DFT results

r2SCAN meta-GGA predicts that Cs2SeBr6 in No. 225 has a Hill-averaged Poisson ratio of 0.257, a polycrystalline longitudinal sound velocity of 2.207 km/s, a speed of sound (shear waves, polycrystal) of 1.263 km/s and a Debye temperature from elastic constants of 126.8 K.
vdW-DF-cx gives Mn2NiGaN in No. 123 a total magnetic moment per atom of 0.63 μB/atom.
DFT (PBEsol) predicts that CaCo2Zn9 in No. 191 (biaxially strained by -1.2% in the (0001) plane) has a lattice constant a of 8.234 Å, a c of 2.967 Å, a mass density of 7.115 g/cm³, a ⟨dNN⟩ of 2.493 Å, a minimum first-shell coordination distance d_min of Zn of 2.377 Å and a largest Zn–ligand distance in the first coordination shell of 3.105 Å.
DFT (PBE) predicts that W2MoGe3Si3 in No. 8 (biaxially strained by +1.5% in the (001) plane) has a largest Si–ligand distance in the first coordination shell of 2.803 Å and an ε⊥ (normal to the (001) plane) of -0.534 %.
DFT (PBEsol) predicts that TaCrC2 in No. 123 (at a pressure of 5 GPa) has a lattice constant a of 3.036 Å, a c of 4.267 Å, a mass density of 10.85 g/cm³, a ⟨dNN⟩ of 2.134 Å and a ⟨dNN⟩ (Cr site, 6-fold coordination) of 2.142 Å.
DFT (PBEsol) gives CrGaF5 in Immm a volume per atom of 12.8 Å3/atom.
DFT (PBEsol) gives Mg2ZnO3 in No. 47 (remark: without LO-TO splitting) a highest Γ-point phonon frequency of 604 cm⁻¹.
SevenNet-l3i5 (machine-learned potential) predicts that an isolated sheet of BiNbSe4 (-0.75% in-plane uniaxial strain perpendicular to the shortest lattice vector) has a strain energy Es of 0.286 meV atom⁻¹ and a uniaxial membrane stress (negative in compression) of -0.269 N/m.
DFT (PBEsol) predicts that RbBi2 in Fd-3m has a mass density of 7.715 g/cm³, a ⟨dNN⟩ of 3.565 Å, a lattice constant a of 9.535 Å and a ⟨dNN⟩ (Rb site, 16-fold coordination) of 3.997 Å. Experimentally, RbBi2 (Fd-3m) has a = 9.601 Å (C15 Cu2Mg type).
PET-MAD-S 1.6 (machine-learned potential) predicts that WNbSi4 in C2/m has a lowest optical phonon frequency at Γ (imaginary shown as negative) of 179.6 cm⁻¹.
WC gives LaYN2 in R-3m a volume per atom of 16.3 Å3/atom.
HSE06 hybrid DFT predicts that Ba3Zr2O7 in I4/mmm has a calculated bandgap of 4.68 eV.
MACE-MPA-0 (machine-learned potential) predicts that an isolated sheet of Sn2VSe6 (+1.5% in-plane biaxial strain) has a strain energy Es of 3.459 meV atom⁻¹ and a mean in-plane 2D stress (positive = tensile) of 0.853 N/m.
DFT (PBEsol) predicts that ordered ScGa0.5Al0.5O3 in No. 8 (uniaxial ε_[100] = -1.5%, ε⊥ = 0) (remark: doubtful) has a harmonic mean of the directional hole effective masses of 3.485 m_0.
PET-OMAD-S (machine-learned potential) predicts that face-centered cubic Pt has a polycrystalline longitudinal sound velocity of 3.827 km/s, a speed of sound (shear waves, polycrystal) of 1.355 km/s and a Debye temperature from elastic constants of 185.9 K. When it is measured, the longitudinal speed of sound is 3.96 km/s (298 K), the transverse speed of sound is 1730 m/s (293 K) and the Debye temperature is 240 K (calorimetric, low-temperature limit).
PET-MAD-S 1.6 (machine-learned potential) gives Ga2NAs in No. 156 an enthalpy of formation of -0.20 eV per atom.